Calculated properties

Formula, Symmetry, System, Functional, Remark, Volume [Å³ per atom], lab value
tetragonal Cu4 Hg5 Mn1, P4/mmm, -, DFT-LDA, -, 15.5, -
cubic In1 Mg1 Rh1 Zr1, F-43m, -, r2SCAN+rVV10, -, 17.8, -
triclinic C4H12I4N2, P-1, at 4 gigapascals, r2SCAN+SOC, -, 12.3, "C4H12I4N2 (P-1) at ambient pressure: volume = 14.74 Å³/atom (295 K, diffraction)"
rhombohedral ordered Hg0.4Cd0.6Se, R3m, -, r²SCAN, -, 29.3, -
Al2OTe2, Imm2, -, PET-MAD-S 1.6+D3(BJ) (machine-learned potential), doubtful: it relaxed to a cell whose proportions differ from the given one's by over 8%, 26.7, -
α-Ta2C, P-3m1, -, GGA-PBEsol, -, 13.7, "volume = 13.77 Å³/atom (293 K, diffraction)"
trigonal Ge1 O8 Si2 Ti1, P3, -, GGA-PBEsol, -, 17.9, -
orthorhombic Ag1 Cu1 Ga3 Ni3, Pmm2, +0.75% (100) biaxial strain, r²SCAN, -, 13.1, -
tetragonal Hg1 Mg1 Se4 Zn2, I-4, -, HSE, -, 25.4, -
Cs2CuAuC4, P4/mmm, -, r²SCAN, -, 29.0, -
TiNbO4, I-4m2, -, CHGNet 0.3.0 (machine-learned potential), -, 12.6, -
CdHgZn2S4, Ama2, -, PET-OMat-S (machine-learned potential), -, 23.2, -
tetragonal S2 V5, I4/mmm, -, rVV10, -, 14.6, -
rhombohedral Ag1 Pt2 Sn4, R-3m, -, PET-MAD-S 1.6 (machine-learned potential), -, 22.3, -
tetragonal Hf4 Rh1 Zr1, P4/mmm, [001] axis strained uniaxially by +1%, r2SCAN-L, -, 20.9, -
orthorhombic Cd1 Hg2 S2 Se1, Cmc21, -, Stillinger-Weber (force field), -, 26.0, -